{"formula": "monoclinic ZnMgCl4", "sg": "P2/m", "xc": "PBE+D3(BJ)", "cell length a [angstrom]": 5.831, "lattice constant b [angstrom]": 3.583, "c-axis length [angstrom]": 6.199, "ρ_calc [g/cm³]": 2.968, "average nearest-neighbor distance [angstrom]": 2.479, "angle β between the conventional lattice vectors a and c [degrees]": 90.14}
{"formula": "cubic perovskite barium titanate", "case": "-2.4% biaxial strain in (001), no Poisson relaxation", "xc": "PBEsol", "average nearest-neighbor distance [angstrom]": 2.108, "shortest Ba nearest-neighbour distance [angstrom]": 2.741, "distance from Ba to its farthest first-shell neighbor [angstrom]": 2.775}
{"formula": "hexagonal scandium nitride", "sg": "P6_3mc", "case": "constrained to the InN lattice", "xc": "B3PW91", "calculated VBM–CBM gap [eV]": 4.45, "measured": "unstrained ScN (rock salt, Fm-3m): band gap 1.2 eV (ARPES)"}
{"formula": "NiAs-type MgTe", "sg": "P63/mmc", "case": "-2% biaxial strain in the (10-10) plane", "xc": "BLYP", "atomic volume [Å^3/atom]": 27.7, "measured": "unstrained MgTe (P63mc): volume 32.42 Å³/atom (diffraction)"}
{"formula": "hexagonal Co3TaHf6C8", "sg": "P6/mmm", "xc": "PBE", "net magnetization [μB/atom]": 0.16}
{"formula": "orthorhombic Sn2Ag3Li3", "sg": "Pmm2", "case": "biaxially strained by -1.5% in the (001) plane", "xc": "PBE", "cell length a [angstrom]": 4.706, "lattice constant b [angstrom]": 6.043, "c-axis length [angstrom]": 5.088, "ρ_calc [g/cm³]": 6.677, "average nearest-neighbor distance [angstrom]": 2.876, "shortest Li nearest-neighbour distance [angstrom]": 2.860}
{"formula": "beta-sodium disulfide", "case": "biaxially strained by +2% in the (0001) plane", "xc": "CHGNet 0.3.0 (machine-learned potential)", "strain energy [meV per atom]": 1.822, "mean biaxial stress (tension positive) [GPa]": 0.643}
{"formula": "hcp hafnium", "sg": "P6_3/mmc", "case": "biaxially strained by +0.75% in the (10-10) plane", "xc": "PBE", "electronic DOS in a window of about ±0.2 eV centered on the Fermi energy [states/eV per atom]": 0.793, "mean magnitude of the group velocity on the Fermi surface [10⁵ m/s]": 3.928, "strain energy [meV per atom]": 1.863, "mean biaxial stress (tension positive) [GPa]": 1.527}
{"formula": "CoZnO2", "sg": "P3m1", "case": "P3m1 order with 50% unlike pairs", "xc": "PBE", "remark": "doubtful: it includes the strain energy of another functional's geometry", "total energy minus that of the P3m1 configuration in which 33% of pairs are unlike [meV per atom]": 4.821}
{"formula": "fcc iron", "sg": "Fm-3m", "xc": "WC", "remark": "not the ground state", "net magnetization [μB/atom]": 0.90, "measured": "Fe (fcc, Fm-3m): saturation moment per atom 2.5 μB (film, metastable fcc, epitaxial, high-spin, lattice constant 3.65 A)"}
{"formula": "trigonal TiSiC2", "sg": "P3m1", "case": "biaxially strained by -1.2% in the (0001) plane", "xc": "RPBE", "atomic volume [Å^3/atom]": 11.9}
{"formula": "half-Heusler LuPtBi", "sg": "F-43m", "xc": "PBEsol", "atomic volume [Å^3/atom]": 23.7}
{"formula": "rhombohedral GaSc4N5", "sg": "R-3m", "case": "constrained to the Sc4InN5 lattice", "xc": "rSCAN", "calculated direct band gap [eV]": 1.754}
{"formula": "tetragonal AgPtMg2", "sg": "P4/mmm", "xc": "PBEsol", "cell length a [angstrom]": 3.057, "c-axis length [angstrom]": 7.080, "ρ_calc [g/cm³]": 8.822, "average nearest-neighbor distance [angstrom]": 2.754, "shortest Mg nearest-neighbour distance [angstrom]": 2.712, "distance from Mg to its farthest first-shell neighbor [angstrom]": 3.276}
{"formula": "CdZnO2", "sg": "R3m", "xc": "SevenNet-l3i5+D3(BJ) (machine-learned potential)", "remark": "without LO-TO splitting", "highest Γ-point phonon frequency [1/cm]": 538}
{"formula": "rhombohedral GaIn4P2As3", "sg": "R3m", "xc": "PET-MAD-S 1.6 (machine-learned potential)", "lowest Γ-point phonon frequency excluding acoustic modes (imaginary reported as negative) [1/cm]": 34.10}
{"formula": "Ti3W3Al2C4", "sg": "P3m1", "xc": "SCAN", "remark": "doubtful: it includes the strain energy of another functional's geometry", "formation enthalpy [eV/atom]": -0.41}
{"formula": "tetragonal NbLuS4", "sg": "I-4m2", "xc": "r2SCAN", "remark": "doubtful: it includes the strain energy of another functional's geometry", "formation enthalpy [eV/atom]": -1.41}
{"formula": "orthorhombic NiPtSi2", "sg": "Pmc2_1", "case": "+3.6% [010] uniaxial strain", "xc": "r2SCAN", "cell length a [angstrom]": 3.404, "lattice constant b [angstrom]": 6.021, "c-axis length [angstrom]": 5.327, "ρ_calc [g/cm³]": 9.428, "average nearest-neighbor distance [angstrom]": 2.331, "shortest Si nearest-neighbour distance [angstrom]": 2.308}
{"formula": "rhombohedral AlGaIn2O6", "sg": "R3", "case": "under an applied pressure of 2 GPa", "xc": "PBEsol", "electron band mass [m₀]": 0.23}
{"formula": "orthorhombic PdRuGe2", "sg": "Pmn2_1", "xc": "RPBE", "atomic volume [Å^3/atom]": 15.9}
{"formula": "rhombohedral FeV3Si4", "sg": "R3", "case": "constrained to the Mn3FeSi4 lattice", "xc": "LDA", "electronic DOS in a window of about ±0.2 eV centered on the Fermi energy [states/eV per atom]": 0.583}
{"formula": "cubic InCa", "sg": "Pm-3m", "xc": "PBEsol+D3", "electronic DOS in a window of about ±0.2 eV centered on the Fermi energy [states/eV per atom]": 0.491, "mean magnitude of the group velocity on the Fermi surface [10⁵ m/s]": 8.843}
{"formula": "orthorhombic In6SbBi5", "sg": "Pmm2", "case": "biaxially strained by +2% in the (001) plane", "xc": "PBE", "strain energy [meV per atom]": 4.728, "mean biaxial stress (tension positive) [GPa]": 1.210}
{"formula": "trigonal Ga3SbAs2", "sg": "P3m1", "xc": "PET-MAD-S 1.6 (machine-learned potential)", "bulk modulus [GPa]": 58}
{"formula": "Ni2SSe", "sg": "P3m1", "xc": "rev-vdW-DF2", "atomic volume [Å^3/atom]": 16.6}
{"formula": "hexagonal Al5Lu", "sg": "P6/mmm", "xc": "PBE", "ρ_calc [g/cm³]": 4.552, "average nearest-neighbor distance [angstrom]": 2.780, "cell length a [angstrom]": 5.439, "c-axis length [angstrom]": 4.413, "d_avg (Al site to first-shell neighbours) [angstrom]": 2.712}
{"formula": "tetragonal Mo2TaHf", "sg": "P4/mmm", "xc": "PBEsol", "ρ_calc [g/cm³]": 13.49, "average nearest-neighbor distance [angstrom]": 2.785, "cell length a [angstrom]": 3.224, "c-axis length [angstrom]": 6.530, "⟨d⟩ from the Hf site to its 8 NNs [angstrom]": 2.844}
{"formula": "orthorhombic Al2Ga3P2Sb3", "sg": "Imm2", "xc": "PBE", "remark": "doubtful: it includes the strain energy of another functional's geometry", "formation enthalpy [eV/atom]": -0.23}
{"formula": "tetragonal SnMgO2", "sg": "P4mm", "case": "under an applied pressure of 6 GPa", "xc": "PBEsol+D3", "atomic volume [Å^3/atom]": 14.5}
{"formula": "Rb2MnV2O8", "sg": "P4bm", "xc": "PBE+U", "largest local spin magnetic moment μ_spin [μ_B]": 2.790}
{"formula": "SiV2MoO10", "case": "2D sheet, +3% in-plane uniaxial strain perpendicular to the shortest lattice vector", "xc": "LDA", "electron affinity (EA) [eV]": 6.60}